Calculated properties

InGa$_{2}$NAs$_{2}$ [#156] | DFT (LDA) | ΔH$_{f}$: 0.0 eV/atom
ordered Ge$_{0.5}$Si$_{2.5}$N$_{4}$ [#6] | DFT-PBE | ΔH$_{f}$: -0.9 eV/atom
CrZr$_{3}$N$_{4}$ [#166] | MACE-MPA-0 (machine-learned potential) | ΔH$_{f}$: -1.4 eV/atom
GeSe$_{2}$O$_{6}$ [#14] | DFT-PBE | ΔH$_{f}$: -1.0 eV/atom
Ta$_{5}$NbP$_{6}$ [#174] | DFT-PBE | ΔH$_{f}$: -0.4 eV/atom
CaMnPb2 [I4/mmm] | PET-OMat-S (machine-learned potential) (remark: not the ground state) | ΔH$_{f}$: 0.0 eV/atom
cubic perovskite BaMoO$_{3}$ | DFT (LDA) (remark: doubtful: it includes the strain energy of another functional's geometry) | ΔH$_{f}$: -2.8 eV/atom; vs experimental value: formation enthalpy = -1227 kJ/mol (give or take 0.031, at 298 K, by bomb calorimetry and emf)
KAuC$_{2}$N$_{2}$ [#148] | DFT-PBEsol | ΔH$_{f}$: 0.0 eV/atom
PbBeS$_{2}$ [#166] | MACE-MPA-0 (machine-learned potential) | ΔH$_{f}$: -0.3 eV/atom
Sn3Ge3P8 [R3] | DFT (r2SCAN) | ΔH$_{f}$: 0.2 eV/atom
CuCo2Ni [R-3m] | PET-OMat-S (machine-learned potential) | ΔH$_{f}$: 0.1 eV/atom
Mg$_{5}$ZnO$_{6}$ [#164] | DFT-PBEsol | ΔH$_{f}$: -2.6 eV/atom
MoZr$_{5}$N$_{6}$ [#187] | DFT (r2SCAN) | ΔH$_{f}$: -1.6 eV/atom
Ag$_{6}$AlSb [#25] | vdW-DF-C09 (remark: doubtful: it includes the strain energy of another functional's geometry) | ΔH$_{f}$: 0.0 eV/atom
HfTa$_{2}$NbN$_{4}$ [#187], P$\bar{6}$m2-type order, 20% pairs of dissimilar atoms | DFT-PBE | ΔH$_{f}$: -1.3 eV/atom
CdSnSSe [#160] | SevenNet-l3i5 (machine-learned potential) | ΔH$_{f}$: -0.4 eV/atom